B1WC gives rhombohedral BiGeTe3 (R-3, rhombohedral) a calculated minimum vertical band gap of 0.757 eV.
rVV10 predicts that monoclinic Cl6MgSn2 (C2/m, monoclinic) has an atomic volume of 27 Å3/atom.
SCAN+rVV10 predicts that In6TeSe2S3 (P3m1) has a photon energy at which the absorption coefficient reaches 10 μm⁻¹ of 2.689 eV, a 589 nm reflectivity of 26.24 %, a n(589 nm) of 3.091, an extinction coefficient κ (λ = 589 nm) of 0.157, a n(193 nm) of 1.515 and an extinction coefficient κ (λ = 193 nm) of 1.805.
In the lab, BaO3Ru (3C cubic perovskite, Pm-3m) at ambient pressure shows a saturation moment per atom of 0.16 μB. GGA-PBEsol gives cubic perovskite BaO3Ru (Pm-3m, cubic) (under 12 GPa) a magnetic moment per atom of 0.2 μ_B/atom.
SevenNet-l3i5+D3(BJ) (machine-learned potential) gives C4F6 (R-3m) (+1% biaxial strain in the (0001) plane) a lowest optical phonon frequency at Γ (imaginary shown as negative) of -44.68 cm-1.
HSE predicts that Au2SnSb (P-6m2) has a near-Fermi-level density of states (DOS, window half-width ≈ 0.2 eV) of 0.348 states/eV per atom.
r²SCAN predicts that rhombohedral Mg2Pb3Se5 (R-3m, rhombohedral) has a calculated density of 6.854 g/cm^3, a mean nearest-neighbour distance of 2.924 Å, an a-axis length of 4.146 Å, a unit cell dimension c of 52.00 Å and an average nearest-neighbor distance at the 6-coordinate Mg site of 2.818 Å.
r²SCAN predicts that CrCo2 (Cmcm) (+1% biaxial strain in the (001) plane) has an a-axis length of 2.482 Å, a cell parameter along the b axis of 12.91 Å, a unit cell dimension c of 3.908 Å, a calculated density of 9.010 g/cm^3, a mean nearest-neighbour distance of 2.421 Å and a minimum first-shell coordination distance d_min of Cr of 2.423 Å.
MVS gives Ca2HFBr2 (P-4m2) a mh* (harmonic average over directions) of 2.053 m0.
GGA-PBEsol gives tetragonal Co8Ge (I4/mmm, tetragonal) a near-Fermi-level density of states (DOS, window half-width ≈ 0.2 eV) of 1.016 states/eV per atom, a spin polarisation near the Fermi level of -54.38 % and a maximum spin magnetic moment on a single atom of 1.473 μB.
GGA-PBEsol gives orthorhombic Co2O3Sr (Cmmm, orthorhombic) (shear strain of +2.25% between the [001] and [010] directions) (remark: doubtful) a maximum spin magnetic moment on a single atom of 1.162 μB.
HISS predicts that tetragonal FeGe2Sc2Zn4 (I4/mmm, tetragonal) has a near-Fermi-level density of states (DOS, window half-width ≈ 0.2 eV) of 0.232 states/eV per atom, a spin polarisation near the Fermi level of -7.50 % and a maximum spin magnetic moment on a single atom of 2.980 μB.
MACE-MPA-0 (machine-learned potential) predicts that tetragonal AuNi2Zn9 (P4/mmm, tetragonal) has an incompressibility of 103 GPa.
GGA-PBEsol gives ZnLuAlTe4 (I-4) a heat of formation of -0.6 eV/atom.
r²SCAN gives tetragonal CuPb5 (P4/mmm, tetragonal) a calculated density of 10.96 g/cm^3, a mean nearest-neighbour distance of 3.179 Å, an a-axis length of 3.397 Å, a unit cell dimension c of 14.45 Å and an average distance from the Pb site to the atoms in its nearest-neighbour shell of 3.445 Å.
r²SCAN gives monoclinic AgBaCrTe3 (P21/m, monoclinic) (ISPIN = 1) an atomic volume of 28 Å3/atom.
GGA-PBEsol gives tetragonal OSr2Te (P4/nmm, tetragonal) an atomic volume of 26 Å3/atom.
MACE-MPA-0 (machine-learned potential) gives orthorhombic Ag2FeSc6 (Amm2, orthorhombic) (remark: doubtful) a lowest optical phonon frequency at Γ (imaginary shown as negative) of 42.13 cm-1.
HSE predicts that orthorhombic CoZn (Pmmn, orthorhombic) (remark: doubtful: it relaxed to a cell whose proportions differ from the given one's by over 8%) has a heat of formation of -0.1 eV/atom.
r2SCANh predicts that rhombohedral AlB2ErO6 (R-3, rhombohedral) has a magnetic moment per atom of 0.3 μ_B/atom.
As measured, Ni (Fm-3m) has a band gap of 0 eV (a metal, no gap). PBEsol+SOC predicts that Ni (R-3m) has a calculated band gap of 0.0 eV.
HSE gives orthorhombic CaO4Sc2 (Pnma, orthorhombic) (shear strain of +5.4% between the [100] and [010] directions) a calculated minimum vertical band gap of 5.220 eV.
rev-vdW-DF2 predicts that NbSn4S8Se2 (C2/m) has a near-Fermi-level density of states (DOS, window half-width ≈ 0.4 eV) of 0.219 states/eV per atom.
GGA-PBEsol predicts that InAlPAs (Pmm2) (at 3 GPa) has a mh* (harmonic average over directions) of 0.202 m0.
WC gives monoclinic AgAuO2Sn (C2/c, monoclinic) a calculated minimum vertical band gap of 0.865 eV.
GGA-PBEsol predicts that Pb2TaO4 (I4/mmm) (remark: without LO-TO splitting) has a maximum zone-center phonon frequency (no LO-TO splitting) of 572 cm-1.
r²SCAN gives cubic PdPt4U (F-43m, cubic) an atomic volume of 17 Å3/atom.
In the lab, Bi4LiNb3O14 (C2/c) shows a band gap of 3.0 eV. LAK predicts that monoclinic Bi4LiNb3O14 (C2/c, monoclinic) has a calculated band gap of 3.4 eV.
LDA gives tetragonal Au4W (I4/m, tetragonal) (uniaxial strain ε = +2% along [100]) (remark: doubtful: the average over energy may be far from the value at the Fermi level itself, and can even change the other way) a near-Fermi-level density of states (DOS, window half-width ≈ 0.2 eV) of 0.986 states/eV per atom.
GGA-PBEsol gives orthorhombic Co2Ni4PdPt (Pmmm, orthorhombic) an atomic volume of 12 Å3/atom.
r²SCAN predicts that rhombohedral CsF6Tc (R-3m, rhombohedral) (remark: doubtful: a missing or small moment may come from starting with too little spin, or none) has a heat of formation of -2.5 eV/atom.
r²SCAN predicts that trigonal Mg4O8PbSi (P3m1, trigonal) has a mh* (harmonic average over directions) of 5.758 m0 and a median energy of optical excitations of 9.593 eV.